Calculated properties

Cl6CrRbV (P-31c, No. 163) was studied in DFT-HSE06, where its mean atomic volume equals 28.6 Å³ per atom.
AsFO (P2_1, No. 4) (-1% biaxial strain parallel to (010)) was studied in rev-vdW-DF2, where its hole effective mass (harmonic mean over directions) equals 1.814 m_e, its energy relative to the unstrained structure equals 0.685 meV per atom and its half-trace of the in-plane stress tensor (compression negative) equals -0.323 GPa.
MgO6Sn5 (P4mm, No. 99) (+2% biaxial strain parallel to (001)) was studied in r²SCAN+D3(BJ), where its m_e* equals 0.37 m_e.
Within DFT-PBEsol, IrMgIn3 (Pm-3m) is found to have a bulk modulus K of 64 GPa.
AgIn2NiPd2 (P3m1, No. 156) (+2% biaxial strain parallel to (11-20)) was studied in TM, where its electronic DOS in a window of about ±0.2 eV centered on the Fermi energy equals 0.464 states/eV per atom.
Within DFT-PBEsol, CoGeHfLi (F-43m, No. 216) is found to have a mean atomic volume of 13.1 Å³ per atom.
CoFeGaRu (P4/nmm, No. 129) was studied in DFT-PBEsol, where its mean atomic volume equals 12.1 Å³ per atom.
Within DFT-PBEsol, CaInBr3 (R3m) (on the lattice of CaInCl3) is found to have a modulus of rigidity (Hill average) of 7.26 GPa, a VRH Young's modulus of 20.40 GPa, a single-crystal elastic constant C11 of 47.03 GPa, a single-crystal elastic constant C12 of 31.15 GPa and a single-crystal elastic constant C13 of 33.34 GPa.
Within PET-MAD-S 1.6+D3(BJ) (machine-learned potential), CSe2 (Pa-3, No. 205) (2 GPa) is found to have an enthalpy relative to the P42/mnm phase of -17.38 meV per atom.
Co2HfIn2Ir2Zr (P-4m2, No. 115) was studied in HSE03, where its calculated band-gap energy equals 0.00 eV.
C10H10Br2N2Pd (C2/m, No. 12) (-3% biaxial strain parallel to (100)) was studied in sX-LDA, where its calculated band-gap energy equals 3.23 eV.
Within DFT-r2SCAN, GaMnSn (I4/mmm, No. 139) (spins antiparallel between neighbouring (100) planes) is found to have a mean atomic volume of 18.9 Å³ per atom.
B3BaLiN6Sr3 (R-3m, No. 166) was studied in DFT-PBEsol, where its E_f equals -1.15 eV per atom.
Au3In3Ni3Sn (P3m1, No. 156) was studied in SevenNet-l3i5 (machine-learned potential) (remark: without LO-TO splitting), where its top zone-centre optical mode equals 199 1/cm.
Al2Se3TeTl2 (Pm, No. 6) was studied in SevenNet-l3i5+D3(BJ) (machine-learned potential), where its modulus of rigidity (Hill average) equals 10.41 GPa, its VRH Young's modulus equals 27.02 GPa and its Poisson's ratio (Hill) equals 0.298.
Within revTPSS, InN2PbTi4 (P-6m2, No. 187) (-2.4% biaxial strain parallel to (0001)) is found to have an electronic DOS in a window of about ±0.2 eV centered on the Fermi energy of 0.642 states/eV per atom.
Bi2FeO6Ru (P4/mmm, No. 123) was studied in MACE-MPA-0 (machine-learned potential), where its mean atomic volume equals 12.5 Å³ per atom.
CaInLaTe3 (Cmcm, No. 63) was studied in DFT-PBEsol, where its E_f equals -1.01 eV per atom.
Al2Co6Ga3In (Cm, No. 8) was studied in DFT-PBEsol, where its electronic DOS in a window of about ±0.4 eV centered on the Fermi energy equals 0.619 states/eV per atom.
Ga7N2P5 (I-4m2, No. 119) was studied in DFT-r2SCAN, where its m_e* equals 0.13 m_e.
B1 NY (+1.6% biaxial strain parallel to (110)) was studied in revM06, where its mean atomic volume equals 15.1 Å³ per atom. Measurements on unstrained NY (Fm-3m) find a volume of 14.50 Å³/atom (diffraction).
Within PBEsol+SOC, UFe2P2 (P4/nmm) (+1.5% biaxial strain in the (001) plane, other dimensions held) is found to have a total magnetic moment per atom of 0.02 μB/atom.
LaSc3O6 (Imm2) (-1% biaxial strain in the (010) plane) was studied in SevenNet-0+D3(BJ) (machine-learned potential), where its mean atomic volume equals 12.4 Å³ per atom.
Within HLE17, AlO (P4_12_12, No. 92) (cell parameters taken from GaO) (remark: doubtful) is found to have a m_e* of 0.95 m_e.
rock-salt SnS (Fm-3m) (at 4.5 GPa) was studied in DFT-r2SCAN, where its unit-cell parameter a equals 5.683 Å, its mass density equals 5.457 g cm⁻³, its mean NN distance equals 2.841 Å, its smallest first-neighbour distance of sulfur equals 2.841 Å, its longest center-to-vertex distance in the S coordination polyhedron equals 2.841 Å and its volume change equals -6.481 %. Measurements on SnS (Fm-3m) at ambient pressure find a = 5.8 Å (diffraction). Measurements on SnS (herzenbergite, Pnma) at ambient pressure find a density of 5.22 g/cm³.
C4NV4W (R-3m, No. 166) was studied in PET-MAD-S 1.6 (machine-learned potential), where its mean atomic volume equals 9.2 Å³ per atom.
Within EAM (force field), Co2Ni3Pt2 (R-3m, No. 166) (-2.4% uniaxial strain parallel to [1-100]) is found to have an energy relative to the unstrained structure of 3.467 meV per atom and a stress along the uniaxial loading direction (positive for tension) of -3.804 GPa.
AuIn2Ti3 (P4/mmm, No. 123) was studied in DFT-r2SCAN, where its bulk modulus K equals 119 GPa.
Within HSE06+D3, C14H4S12 (P-1, No. 2) (+1% uniaxial strain parallel to [010]) is found to have a longest center-to-vertex distance in the C coordination polyhedron of 1.348 Å and a ⟨ε_⊥⟩ of -0.250 %.
AlAs8Bi2Ga5In4 (C2, No. 5) was studied in optPBE-vdW, where its mean atomic volume equals 28.3 Å³ per atom.
Sn5SSe5Te4 (P3m1) (+1% biaxial strain in the (0001) plane) was studied in r²SCAN+D3(BJ), where its electronic DOS in a window of about ±0.4 eV centered on the Fermi energy equals 0.223 states/eV per atom, its energy relative to the unstrained structure equals 1.505 meV per atom and its half-trace of the in-plane stress tensor (compression negative) equals 0.933 GPa.
Within WC, Cd2PbSeTe2 (Cm, No. 8) is found to have a mean atomic volume of 36.0 Å³ per atom.